First-principles data

| Formula | Space group | Case | Method | Remark | Result | lab value |
|---|---|---|---|---|---|---|
| chalcopyrite AgInSe$_2$ | No. 122 | under biaxial strain of +1% in the (110) plane, other dimensions fixed | PET-OMAD-S (machine-learned potential) | - | energy relative to the unstrained cell 1.913 meV/atom; mean in-plane stress, positive in tension 1.095 GPa | - |
| SnGeBi4Se8 | R3m | - | r2SCAN-L | - | mean electron effective mass 0.38 electron masses | - |
| CuAgB$_2$Se$_4$ | No. 82 | +0.5% equibiaxial strain in (001) | HSE06 hybrid DFT | - | calculated band gap 2.64 eV | - |
| PbTi2SnO6 | Amm2 | - | DFT (PBEsol) | - | volume 13.0 Å³ per atom | - |
| TlGaF$_6$ | No. 148 | - | DFT (PBEsol) | - | mean electron effective mass 0.53 electron masses | - |
| Nb$_6$CuAsP | No. 174 | +2.4% equibiaxial strain in (0001) | PET-MAD-S 1.6 (machine-learned potential) | - | energy relative to the unstrained cell 17.33 meV/atom; mean in-plane stress, positive in tension 6.714 GPa | - |
| Ti$_4$GaSn | No. 187 | +0.5% equibiaxial strain in (0001) | r2SCAN meta-GGA | - | lattice constant a 4.649 Å; lattice constant c 5.542 Å; density 6.082 g/cm³; mean distance to the nearest neighbour 2.699 Å; shortest distance from Sn to its first shell of neighbours 2.684 Å; longest distance from Sn to its first shell of neighbours 3.030 Å | - |
| BaHfPb$_2$O$_6$ | No. 99 | - | revTPSS | doubtful: it includes the strain energy of another functional's geometry | formation energy -2.16 eV per atom | - |
| C$_2$H$_6$O$_2$S | No. 63 | - | r2SCAN+D3(BJ) | - | formation energy -0.52 eV per atom | formation enthalpy -449.8 kJ/mol (quoted from NIST WebBook) |
| RhGe | No. 216 | - | SevenNet-l3i5 (machine-learned potential) | - | energy relative to the Pnma structure 667.1 meV/atom | - |
| Ag$_2$ZnS$_2$ | No. 14 | - | DFT (PBEsol) | - | mean electron effective mass 0.14 electron masses | - |
| Co5Pt2 | C2/m | - | r2SCAN meta-GGA | doubtful: it includes the strain energy of another functional's geometry | formation energy -0.08 eV per atom | - |
| RuCuO$_3$ | No. 148 | - | optPBE-vdW | - | formation energy -0.95 eV per atom | - |
| NaP$_3$O$_8$ | No. 12 | - | HSE06 hybrid DFT | - | calculated smallest direct gap 6.989 eV; median energy of the optical transitions 15.48 eV | - |
| SrPbV2O8 | P-3 | - | r2SCAN meta-GGA | - | density 4.638 g/cm³; mean distance to the nearest neighbour 1.818 Å; lattice constant a 5.514 Å; lattice constant c 7.134 Å; mean distance from the Pb site to its 6 nearest neighbours 2.140 Å | - |
| FeW3 | Fm-3m | - | r2SCAN meta-GGA | - | density of states within about 0.2 eV of the Fermi level 0.551 states/eV per atom; mean Fermi velocity 3.320 10⁵ m/s; spin polarisation near the Fermi level 22.13 %; largest spin moment on one atom 2.520 μB | - |
| Rb$_2$HgSe$_2$ | No. 12 | constrained to the Cs$_2$HgSe$_2$ lattice | HSE06 hybrid DFT | - | calculated smallest direct gap 2.333 eV; hole mass (harmonic mean over directions) 1.229 m_e | - |
| C$_8$H$_8$N$_4$O$_2$ | No. 14 | at p = 1.5 GPa | HSE06+D3 | - | longest distance from H to its first shell of neighbours 1.092 Å; change in volume -7.349 % | - |
| Ge3SnS3Te | Amm2 | - | HSE06 hybrid DFT | doubtful: it includes the strain energy of another functional's geometry | formation energy -0.11 eV per atom | - |
| PbCrS$_2$ | No. 129 | - | mBEEF | doubtful: it includes the strain energy of another functional's geometry | formation energy -0.54 eV per atom | - |
| In$_2$CaGe | No. 225 | constrained to the Li$_2$CaGe lattice | vdW-DF-C09 | - | calculated band gap 0.00 eV | - |
| ZnRhTe | No. 216 | +2.4% equibiaxial strain in (110) | PET-OMAD-S (machine-learned potential) | - | energy relative to the unstrained cell 5.573 meV/atom; mean in-plane stress, positive in tension 1.860 GPa | - |
| Ta$_7$Pd$_6$ | No. 166 | - | EAM (force field) | - | lowest optical phonon at the zone centre (negative if imaginary) 28.18 cm⁻¹ | - |
| pyrochlore Bi2Sn2O7 | Fd-3m | +2% biaxial strain in the (110) plane, other dimensions held | HLE16 | - | calculated smallest direct gap 3.664 eV | - |
| Mn$_2$N | No. 162 | uud state | HSE06 hybrid DFT | - | largest spin moment on one atom 2.974 μB | Mn2N (orthorhombic, Pbcn): ordered moment 1.6 μB (for Mn, 120 K) |
| RuNi2Pt2Pd | P4/mmm | - | SCAN+rVV10 | - | calculated band gap 0.00 eV | - |
| CsLaCdTe$_3$ | No. 63 | +0.75% uniaxial strain parallel to [100] | r2SCAN meta-GGA | - | volume 41.1 Å³ per atom | unstrained CsLaCdTe3 (Cmcm): volume 39.28 Å³/atom (293 K, diffraction) |
| CH$_3$N$_3$O$_2$S | No. 2 | ε = +3% along [001], all other strain components zero | r2SCAN+rVV10 | - | mean electron effective mass 4.90 electron masses | - |
| Cr2Te2BrI | Pmm2 | spins alternating (110) planes | DFT-LDA | - | net magnetic moment 0.00 μB per atom | - |
| RbCuMgS$_2$ | No. 67 | - | DD-r2SCANH | - | calculated band gap 4.13 eV | - |
| Cd$_3$BeS$_2$Te$_2$ | No. 25 | - | HSE06 hybrid DFT | - | calculated band gap 1.57 eV | - |
| CsAlSe$_2$ | No. 15 | - | DFT (PBEsol) | - | hole mass (harmonic mean over directions) 1.345 m_e; shear modulus (Hill average) 7.42 GPa; Young's modulus (Hill average) 19.02 GPa; Poisson's ratio (Hill average) 0.282; longitudinal speed of sound in a polycrystal 2.483 km/s | - |